{"compound": "TiRuO4", "space_group": "C2/m", "method": "r2SCAN", "average volume per atom [Å³ per atom]": 12.4}
{"compound": "BeAg2SnTe3S", "space_group": "P1", "method": "HSE06", "average volume per atom [Å³ per atom]": 27.8}
{"compound": "PtTe", "space_group": "P42/m", "experiment": "PtTe (P63/mmc): volume 19.93 Å³/atom (diffraction)", "method": "PBEsol", "average volume per atom [Å³ per atom]": 23.6}
{"compound": "CdSn2O2Cl2", "space_group": "C2/m", "method": "r²SCAN+rVV10", "average volume per atom [Å³ per atom]": 21.1}
{"compound": "Fe6AlGe", "space_group": "P-6m2", "system": "in the ferromagnetic phase", "method": "optPBE-vdW", "average volume per atom [Å³ per atom]": 12.1}
{"compound": "Zn2SnPbAs2Sb2", "space_group": "C2", "method": "PBEsol", "average volume per atom [Å³ per atom]": 28.6}
{"compound": "InBAs2", "space_group": "P3m1", "method": "PET-OMat-S (machine-learned potential)", "average volume per atom [Å³ per atom]": 20.8}
{"compound": "Cs2PdHgBr6", "space_group": "I4/mmm", "method": "PBEsol", "average volume per atom [Å³ per atom]": 32.9}
{"compound": "Ga2AlAs3", "space_group": "Cmc21", "system": "Cmc21 ordered phase, 56% dissimilar pairs", "method": "r2SCAN", "average volume per atom [Å³ per atom]": 22.8}
{"compound": "2H-niobium diselenide", "system": "-1% uniaxial deformation along [11-20]", "experiment": "unstrained NbSe2 (P63/mmc): volume 21.44 Å³/atom (diffraction)", "method": "vdW-DF3-opt1", "average volume per atom [Å³ per atom]": 21.6}
{"compound": "Ba2Au6AlTl5", "space_group": "Pm", "method": "PBEsol", "average volume per atom [Å³ per atom]": 24.4}
{"compound": "PdHg2Zn2", "space_group": "R-3m", "method": "r²SCAN+SOC", "average volume per atom [Å³ per atom]": 16.9}